DFT results

formula; symmetry; measured; functional; remark; formation energy [eV per atom]
PtNi₃Al₄; Cmmm; -; DFT-PBE; doubtful: it includes the strain energy of another functional's geometry; -0.71
Ta4NbVC4; C2/m; -; PET-OMat-S (machine-learned potential); -; -0.59
BaCa4Si3; P4/mmm; -; DFT-PBEsol; doubtful: it includes the strain energy of another functional's geometry; -0.40
L12 Pt3Ga; Pm-3m; formation enthalpy = -165 kJ/mol (powder, direct synthesis calorimetry at 1373 K); PBE+rVV10L; -; -0.44
In2GaAsSb2; Pmn21; -; PET-OMat-S (machine-learned potential); -; -0.16
HfSiZr₂O₈; I4̄2m; -; MACE-MPA-0 (machine-learned potential); -; -3.39
MoSTe; P6₃mc; -; rev-vdW-DF2; doubtful: it includes the strain energy of another functional's geometry; -0.55
titanium orthosilicate (TiSiO₄); R3̄m; -; SevenNet-0+D3(BJ) (machine-learned potential); -; -2.82
TaIrCo2; P4/mmm; -; PET-OMat-S (machine-learned potential); -; -0.40
ordered Zr₀.₅Ti₀.₅VN₂; P2/m; -; DFT (r2SCAN); doubtful; -1.53
HfZrCN; P21/m; -; MACE-MPA-0 (machine-learned potential); -; -1.43
ordered GaP₀.₆As₀.₄; R3m; -; DFT-PBEsol; -; -0.36
Zr4C3N; R-3m; -; DFT-PBE; -; -1.19
Al₂GaAs₃; I4̄m2; -; DFT (r2SCAN); doubtful: it includes the strain energy of another functional's geometry; -0.57
KAuC₂N₂; R3̄; -; MACE-MPA-0 (machine-learned potential); -; -0.18
TaTi3C4; P-43m; -; r2SCAN+SOC; -; -0.38